Computed values

| formula | symmetry | method | result | observed |
|---|---|---|---|---|
| Ti2MnRh | P4/mmm | r2SCAN | ω$_{p}$ (E ∥ a) 2.9 eV; plasma energy along the c axis 2.4 eV | - |
| tetragonal Pd$_{2}$Si | I4/mmm | r2SCAN | plasma frequency 7.1 eV; square root of the mean-square Fermi velocity 0.96 ×10⁶ m/s; Allen–Dynes logarithmically averaged phonon energy 15 meV; ħω̄_2 22 meV; electron-phonon coupling constant λ times mean square phonon energy 130 meV²; phonon energy ħω where cumulative λ(ω) reaches λ/2 13 meV | Pd2Si (P-62m): plasma energy = 2.8 eV (Drude fit to optical constants) |
| PtSi | Cmcm | PBEsol with spin–orbit coupling | plasma frequency 3.0 eV; square root of the mean-square Fermi velocity 0.55 ×10⁶ m/s; Allen–Dynes logarithmically averaged phonon energy 11 meV; ħω̄_2 22 meV; electron-phonon coupling constant λ times mean square phonon energy 100 meV²; phonon energy ħω where cumulative λ(ω) reaches λ/2 10 meV | PtSi (Pnma): plasma energy = 3.69 eV (film, IR ellipsometry) |
| Ca3Pd | Pnma | r2SCAN | plasma frequency 2.7 eV; square root of the mean-square Fermi velocity 0.40 ×10⁶ m/s; spin-summed Fermi-level DOS 0.54 per eV per atom; electron–phonon mass-enhancement parameter λ 0.15; transport EPC parameter 0.15; phonon energy ħω where cumulative λ$_{tr}$(ω) reaches λ$_{tr}$/2 8.9 meV | - |
| C15 Ir$_{2}$Y | Fd$\bar{3}$m | PBEsol with spin–orbit coupling | plasma frequency 2.0 eV; square root of the mean-square Fermi velocity 0.16 ×10⁶ m/s; spin-summed Fermi-level DOS 1.05 per eV per atom; electron–phonon mass-enhancement parameter λ 0.70; transport EPC parameter 0.82; phonon energy ħω where cumulative λ$_{tr}$(ω) reaches λ$_{tr}$/2 12 meV | - |
| TiRhPdCu | Pmmm | r2SCAN | plasma frequency 2.8 eV; square root of the mean-square Fermi velocity 0.46 ×10⁶ m/s; Allen–Dynes logarithmically averaged phonon energy 21 meV; ħω̄_2 23 meV; electron-phonon coupling constant λ times mean square phonon energy 51 meV²; phonon energy ħω where cumulative λ(ω) reaches λ/2 23 meV | - |
| tetragonal CaGa$_{3}$Zn | I$\bar{4}$m2 | r2SCAN | ω$_{p}$ (E ∥ a) 5.9 eV; plasma energy along the c axis 3.4 eV | - |
| SmAu2Si2 | I4/mmm | r2SCAN | ω$_{p}$ (E ∥ a) 5.1 eV; plasma energy along the c axis 5.2 eV | - |
| cubic GeTa | P2$_{1}$3 | PBEsol with spin–orbit coupling | plasma frequency 4.0 eV; square root of the mean-square Fermi velocity 0.55 ×10⁶ m/s; Allen–Dynes logarithmically averaged phonon energy 15 meV; ħω̄_2 18 meV; electron-phonon coupling constant λ times mean square phonon energy 100 meV²; phonon energy ħω where cumulative λ(ω) reaches λ/2 15 meV | - |
| orthorhombic Al$_{5}$BaPt$_{2}$ | Immm | r2SCAN | plasma frequency 4.7 eV; square root of the mean-square Fermi velocity 0.78 ×10⁶ m/s; spin-summed Fermi-level DOS 0.28 per eV per atom; electron–phonon mass-enhancement parameter λ 0.63; transport EPC parameter 0.59; phonon energy ħω where cumulative λ$_{tr}$(ω) reaches λ$_{tr}$/2 9.1 meV | - |
| tetragonal IrO$_{2}$ | P4$_{2}$/mnm | PBEsol with spin–orbit coupling | plasma frequency 3.3 eV; square root of the mean-square Fermi velocity 0.31 ×10⁶ m/s; spin-summed Fermi-level DOS 0.46 per eV per atom; electron–phonon mass-enhancement parameter λ 0.18; transport EPC parameter 0.18; phonon energy ħω where cumulative λ$_{tr}$(ω) reaches λ$_{tr}$/2 70 meV | - |
| tetragonal Au$_{4}$CaMg$_{2}$ | I4/mmm | r2SCAN | ω$_{p}$ (E ∥ a) 5.6 eV; plasma energy along the c axis 5.1 eV | - |
| TiGe2 | Cmcm | r2SCAN | plasma frequency 3.0 eV; square root of the mean-square Fermi velocity 0.45 ×10⁶ m/s; Allen–Dynes logarithmically averaged phonon energy 22 meV; ħω̄_2 25 meV; electron-phonon coupling constant λ times mean square phonon energy 140 meV²; phonon energy ħω where cumulative λ(ω) reaches λ/2 27 meV | - |
| tetragonal CuPSiZr | P4/nmm | r2SCAN | plasma frequency 3.3 eV; square root of the mean-square Fermi velocity 0.67 ×10⁶ m/s; Allen–Dynes logarithmically averaged phonon energy 29 meV; ħω̄_2 33 meV; electron-phonon coupling constant λ times mean square phonon energy 170 meV²; phonon energy ħω where cumulative λ(ω) reaches λ/2 34 meV | - |
| tetragonal Al$_{4}$IrLa$_{2}$Pt$_{3}$ | P$\bar{4}$m2 | PBEsol with spin–orbit coupling | ω$_{p}$ (E ∥ a) 3.9 eV; plasma energy along the c axis 2.4 eV | - |
| tetragonal Co$_{4}$Sc$_{5}$Si$_{10}$ | P4/mbm | PBEsol | plasma frequency 2.9 eV; square root of the mean-square Fermi velocity 0.33 ×10⁶ m/s; spin-summed Fermi-level DOS 0.43 per eV per atom; electron–phonon mass-enhancement parameter λ 0.55; transport EPC parameter 0.57; phonon energy ħω where cumulative λ$_{tr}$(ω) reaches λ$_{tr}$/2 20 meV | - |
| SrYRh4 | F-43m | r2SCAN | plasma frequency 4.5 eV; square root of the mean-square Fermi velocity 0.47 ×10⁶ m/s; spin-summed Fermi-level DOS 0.64 per eV per atom; electron–phonon mass-enhancement parameter λ 0.43; transport EPC parameter 0.44; phonon energy ħω where cumulative λ$_{tr}$(ω) reaches λ$_{tr}$/2 14 meV | - |
| YRhZn | Pnma | r2SCAN | ω$_{p}$ (E ∥ a) 4.0 eV; plasma frequency along the b axis 4.6 eV; plasma energy along the c axis 3.0 eV | - |
| tetragonal BaPRu | P4/nmm | r2SCAN | plasma frequency 2.4 eV; square root of the mean-square Fermi velocity 0.31 ×10⁶ m/s; spin-summed Fermi-level DOS 0.62 per eV per atom; electron–phonon mass-enhancement parameter λ 0.24; transport EPC parameter 0.26; phonon energy ħω where cumulative λ$_{tr}$(ω) reaches λ$_{tr}$/2 11 meV | - |
| Zr6ON | R32 | r2SCAN | plasma frequency 2.0 eV; square root of the mean-square Fermi velocity 0.19 ×10⁶ m/s; spin-summed Fermi-level DOS 0.76 per eV per atom; electron–phonon mass-enhancement parameter λ 0.54; transport EPC parameter 0.52; phonon energy ħω where cumulative λ$_{tr}$(ω) reaches λ$_{tr}$/2 20 meV | - |
| Zr3RhIrIn3 | P-6 | r2SCAN | plasma frequency 3.4 eV; square root of the mean-square Fermi velocity 0.52 ×10⁶ m/s; Allen–Dynes logarithmically averaged phonon energy 14 meV; ħω̄_2 16 meV; electron-phonon coupling constant λ times mean square phonon energy 68 meV²; phonon energy ħω where cumulative λ(ω) reaches λ/2 14 meV | - |
| tetragonal CdGe$_{2}$Ho$_{2}$ | P4/mbm | r2SCAN | ω$_{p}$ (E ∥ a) 2.8 eV; plasma energy along the c axis 3.5 eV | - |
| orthorhombic BaGe | Cmcm | r2SCAN | ω$_{p}$ (E ∥ a) 1.8 eV; plasma frequency along the b axis 0.79 eV; plasma energy along the c axis 2.5 eV | - |
| Sc3AlO | Cmcm | r2SCAN | plasma frequency 3.3 eV; square root of the mean-square Fermi velocity 0.34 ×10⁶ m/s; Allen–Dynes logarithmically averaged phonon energy 24 meV; ħω̄_2 28 meV; electron-phonon coupling constant λ times mean square phonon energy 250 meV²; phonon energy ħω where cumulative λ(ω) reaches λ/2 25 meV | - |